crystal, space group, system, method, result, experiment
La₄Si₂Sb, "I4̄2d, tetragonal", "point defect Bi_Si, site fraction 1/8", r2SCAN, lattice parameter a 9.540 Å; unit cell dimension c 9.477 Å; avg. dopant–NN distance (8 neighbors) 3.389 Å; lattice volume change on a per-atom basis 1.407 %, -
SnSSe, "P6₃mc, hexagonal", "point defect Ga_Sn, site fraction 1/8", r2SCAN+D3(BJ), lattice parameter a 3.700 Å; unit cell dimension c 12.24 Å; avg. dopant–NN distance (6 neighbors) 2.576 Å; lattice volume change on a per-atom basis -1.567 %, -
Ti₂IrPtCu₂Al₂, "P4̄m2, tetragonal", -, r2SCAN, lattice parameter a 4.303 Å; unit cell dimension c 6.091 Å, -
ordered VW₀.₅Mo₀.₅Si₄, "P2/m, monoclinic", "point defect Ga_Si (next to 1 Mo, 5 Si, 2 V and 2 W), site fraction 1/16", r2SCAN, lattice parameter a 6.331 Å; unit cell dimension b 3.171 Å; unit cell dimension c 8.454 Å; avg. dopant–NN distance (10 neighbors) 2.631 Å; lattice volume change on a per-atom basis 0.929 %, -
AgCuNiSn, "Ama2, orthorhombic", "point defect Au_Cu, site fraction 1/8", r2SCAN, lattice parameter a 4.363 Å; unit cell dimension b 8.926 Å; unit cell dimension c 6.286 Å; avg. dopant–NN distance (11 neighbors) 2.813 Å; lattice volume change on a per-atom basis 1.657 %, -
CsBF4, Pnma, "K substituting for Cs, 1 in 4", r2SCAN, lattice parameter a 9.470 Å; unit cell dimension b 5.621 Å; unit cell dimension c 7.574 Å; avg. dopant–NN distance (17 neighbors) 3.221 Å; lattice volume change on a per-atom basis -5.438 %, -
V₄AuC₃, "P6₃/mmc, hexagonal", "point defect Ga_Au, doped with 16.7% gallium", r2SCAN, lattice parameter a 2.919 Å; unit cell dimension c 23.00 Å; avg. dopant–NN distance (12 neighbors) 2.863 Å; lattice volume change on a per-atom basis -0.308 %, -
Rb2PdSSe, Imm2, -, r2SCAN, lattice parameter a 3.725 Å; unit cell dimension b 10.01 Å; unit cell dimension c 7.521 Å; crystal density 4.599 g/cm³; ⟨dNN⟩ 2.817 Å; shortest interatomic distance d_min 2.404 Å, -
InGaZnO4, R3m, "Fe substituting for In, 1 in 4", HSE06, lattice parameter a 3.282 Å; unit cell dimension c 25.75 Å; avg. dopant–NN distance (6 neighbors) 2.077 Å; lattice volume change on a per-atom basis -1.888 %, -
Ba₂CuGa₇, "C222, orthorhombic", -, r2SCAN, lattice parameter a 6.349 Å; unit cell dimension b 6.362 Å; unit cell dimension c 10.78 Å, -
Hf3Ti2S10, -, sheet, r2SCAN, lattice parameter a 3.573 Å; unit cell dimension b 15.51 Å; vertical height h between the lowest and highest atoms 2.932 Å, -
AuTe₂Br, "P1, triclinic", -, rVV10, lattice parameter a 4.087 Å; unit cell dimension b 4.864 Å; unit cell dimension c 6.894 Å; crystal density 7.076 g/cm³; ⟨dNN⟩ 2.814 Å; average Br nearest-neighbor distance 3.023 Å, -
MgAl2O4 spinel, Fd-3m, "Cu substituting for Al, 1 in 16", r2SCAN, lattice parameter a 8.092 Å; avg. dopant–NN distance (6 neighbors) 1.994 Å; lattice volume change on a per-atom basis 0.527 %, -
Nb₆CP₂, "C2/m, monoclinic", "substitutional vanadium impurity at the Nb site (14-fold site), site fraction 1/18", r2SCAN, lattice parameter a 10.44 Å; unit cell dimension b 3.333 Å; unit cell dimension c 7.792 Å; mean separation between the doped site and its nearest neighbour (NN) 2.083 Å; lattice volume change on a per-atom basis -0.890 %, -
Pd₉CuSn₂, "P4/mmm, tetragonal", "point defect As_Sn, site fraction 1/4", r2SCAN, lattice parameter a 3.956 Å; unit cell dimension c 11.75 Å; avg. dopant–NN distance (12 neighbors) 2.828 Å; lattice volume change on a per-atom basis -0.611 %, -
MgInBr₃, "Pnma, orthorhombic", -, r2SCAN, lattice parameter a 9.605 Å; unit cell dimension b 3.949 Å; unit cell dimension c 15.47 Å, "a = 9.44, b = 3.954, c = 15.374 Å (diffraction, on the paper's own axes)"
Sc₃RhGaAl₂Sn₂, "Amm2, orthorhombic", -, r2SCAN, lattice parameter a 4.152 Å; unit cell dimension b 12.02 Å; unit cell dimension c 7.000 Å; crystal density 5.691 g/cm³; ⟨dNN⟩ 2.682 Å; shortest interatomic distance d_min 2.590 Å, -
trirutile zinc tantalate, -, "point defect Cd_Ta, site fraction 1/8", r2SCAN, lattice parameter a 4.752 Å; unit cell dimension c 9.262 Å; avg. dopant–NN distance (6 neighbors) 2.175 Å; lattice volume change on a per-atom basis 1.321 %, -
Be₂Zn₃SSe₄, "Cm, monoclinic", -, r2SCAN, lattice parameter a 12.70 Å; unit cell dimension b 3.810 Å; unit cell dimension c 9.356 Å, -
PbGeI₄, "C2/m, monoclinic", "point defect Al_Pb, doped with 16.7% aluminum", r2SCAN+rVV10, lattice parameter a 14.22 Å; unit cell dimension b 4.346 Å; unit cell dimension c 7.593 Å; avg. dopant–NN distance (6 neighbors) 2.964 Å; lattice volume change on a per-atom basis -1.531 %, -
cadmium hafnate, "R3̄, rhombohedral", -, HSE06, lattice parameter a 5.504 Å; unit cell dimension c 15.02 Å; crystal density 8.569 g/cm³; ⟨dNN⟩ 2.079 Å; mean Hf–neighbor distance (6 nearest neighbors) 2.084 Å, -
pyrochlore Y₂V₂O₇, -, "point defect Li_V, site fraction 1/8", r2SCAN, lattice parameter a 10.01 Å; avg. dopant–NN distance (6 neighbors) 2.075 Å; lattice volume change on a per-atom basis 0.310 %, -
chalcopyrite magnesium germanium arsenide, -, "point defect Ru_Ge, site fraction 1/8", r2SCAN, lattice parameter a 5.947 Å; unit cell dimension c 11.12 Å; avg. dopant–NN distance (4 neighbors) 2.355 Å; lattice volume change on a per-atom basis -0.353 %, -
CrRu₅, "Amm2, orthorhombic", -, r2SCAN, lattice parameter a 4.236 Å; unit cell dimension b 2.694 Å; unit cell dimension c 13.91 Å; crystal density 11.66 g/cm³; ⟨dNN⟩ 2.616 Å; mean Ru–neighbor distance (12 nearest neighbors) 2.659 Å, -
B₆P₃AsSb₂, "Cm, monoclinic", "point defect Sn_Sb (site 2 of 2), site fraction 1/12", r2SCAN, lattice parameter a 11.26 Å; unit cell dimension b 3.381 Å; unit cell dimension c 9.717 Å; avg. dopant–NN distance (4 neighbors) 2.241 Å; lattice volume change on a per-atom basis -0.087 %, -
Y₈GaTe₄S₃, "R3̄m, rhombohedral", "point defect P_Te (site 1 of 2), site fraction 1/8", r2SCAN, lattice parameter a 8.231 Å; unit cell dimension c 20.70 Å; avg. dopant–NN distance (6 neighbors) 2.876 Å; lattice volume change on a per-atom basis -1.851 %, -
IrIn₂, "Fm3̄m, cubic", -, r2SCAN, lattice parameter a 6.352 Å, -
AgIn2Te3I, Cm, "Cl substituting for Te (next to 3 In), 16.7% Cl", r2SCAN, lattice parameter a 14.56 Å; unit cell dimension b 4.550 Å; unit cell dimension c 7.974 Å; avg. dopant–NN distance (3 neighbors) 2.784 Å; lattice volume change on a per-atom basis -0.700 %, -
ZnWS₄, "C2/c, monoclinic", -, r2SCAN+rVV10, lattice parameter a 7.393 Å; unit cell dimension b 16.35 Å; unit cell dimension c 5.620 Å; crystal density 4.822 g/cm³; ⟨dNN⟩ 2.279 Å; lattice angle β of the conventional cell 130.0 deg, -
baddeleyite-type TaNO, -, "point defect La_Ta, site fraction 1/8", HSE06, lattice parameter a 5.190 Å; unit cell dimension b 4.974 Å; unit cell dimension c 5.391 Å; avg. dopant–NN distance (7 neighbors) 2.503 Å; lattice volume change on a per-atom basis 8.934 %, -
ordered AlP₀.₂₅As₀.₂₅Sb₀.₅, "Amm2, orthorhombic", "point defect C_P, site fraction 1/4", r2SCAN, lattice parameter a 4.044 Å; unit cell dimension b 8.207 Å; unit cell dimension c 11.81 Å; avg. dopant–NN distance (4 neighbors) 2.031 Å; lattice volume change on a per-atom basis -3.388 %, -
ScBiTe₃, "R3m, rhombohedral", -, HSE06+D3, lattice parameter a 4.240 Å; unit cell dimension c 30.78 Å; crystal density 6.619 g/cm³; ⟨dNN⟩ 2.950 Å; mean interlayer distance 10.26 Å, -